Calculated properties

- Rb₃TbSb₂Te₆ (C2/m): r²SCAN+rVV10 n-type DOS effective mass 0.79 m₀, effective density of states at the conduction band edge at 300 K 1.8e+19 cm^-3, energy separation between the two lowest conduction bands 0.34 eV, hole effective mass 0.66 m₀, hole density-of-states effective mass 3.8 m₀, effective valence band density of states (300 K) 1.9e+20 cm^-3
- Hf2PtGa2 (P4/mbm): DFT-r2SCAN perceptual lightness L* 74, CIELAB red-green coordinate a* 2, colour coordinate b* -2, CIE 1976 a,b chroma 3
- Y₂Pt₅Ga₄ (Fmmm): DFT-r2SCAN σ_abs/V for a small spherical nanoparticle in water at λ = 400–700 nm 20 μm²/μm³, σ_abs/V for a small spherical nanoparticle in water at λ = 700–1350 nm 5.5 μm²/μm³
- Sc₃MgPt₂ (P4/mmm): DFT-r2SCAN scandium 3d density of states at the Fermi energy per eV per scandium atom 0.66, platinum 5d density of states at the Fermi energy per eV per platinum atom 0.20
- C5H9N2O8Tm (C2221): r²SCAN+rVV10 shear modulus μ 15.9 GPa, Young's modulus E 43.0 GPa, Poisson coefficient 0.35, mass density 2.65 g/cm3, incompressibility K 46.0 GPa, universal elastic anisotropy (A_U) 1.1
- CrFe₄Pd₁₅ (P4/mmm): DFT-r2SCAN shortest Fe–Pd bond length 2.69 angstrom, nearest-neighbour spacing d(Pd–Pd) 2.71 angstrom, shortest Cr–Pd bond length 2.74 angstrom
- ScMgAuGa (F4̄3m): DFT-r2SCAN density of states at the Fermi level 0.29 per eV per atom
- scheelite-type NaReO₄: DFT-r2SCAN compression modulus 32 GPa
- CsRbTiO₃ (C2/c): r²SCAN shifted to the HSE06 gap photon energy at which the direct absorption coefficient reaches 1 μm⁻¹ 5.38 eV, calculated optical absorption onset relative to E_g 0.00 eV, photon energy at which the direct absorption coefficient reaches 10 μm⁻¹ 5.49 eV, α_dir(589 nm) 0.00 per μm, photovoltaic efficiency limit of a 0.5 μm film from direct optical transitions 0.0 %
- K₂ZnSiSe₄ (Fddd): r²SCAN+rVV10 energy above the convex hull 6 meV per atom, cohesive energy of the solid 3.44 eV per atom, mass density 3.60 g/cm3
- La₆Mg₃Zn (P2₁/m): DFT-r2SCAN electron occupation of the 5d subshell per lanthanum atom 2.6, normalized first moment of the occupied La 5d projected density of states about E_F -1.05 eV, electron occupation of the 4f subshell per lanthanum atom 0.1, normalized first moment of the occupied La 4f projected density of states about E_F -0.64 eV, electron occupation of the 3d subshell per zinc atom 9.9, normalized first moment of the occupied Zn 3d projected density of states about E_F -7.10 eV
- RbAu₄In₂ (I4/mcm): DFT-r2SCAN volume 23.7 Å^3/atom [experiment: volume 23.06 Å³/atom (293 K, diffraction)]
- Sc₂HfZr₄ (R3m): DFT-r2SCAN elastic constant C11 148 GPa, elastic constant C12 54.3 GPa, elastic constant C13 49.0 GPa, elastic constant C33 147 GPa, elastic constant C44 38.9 GPa, elastic constant C14 2.1 GPa
- NiAlF₅ (Immm): r²SCAN+U formation enthalpy -3.14 eV per atom
- Mg₂Co₂In (Immm): DFT-r2SCAN calculated band gap 0.00 eV
- V₂WRh₉ (R3̄m): DFT-r2SCAN elastic constant C11 510 GPa, elastic constant C12 181 GPa, elastic constant C13 167 GPa, elastic constant C33 553 GPa, elastic constant C44 128 GPa, elastic constant C14 -9.8 GPa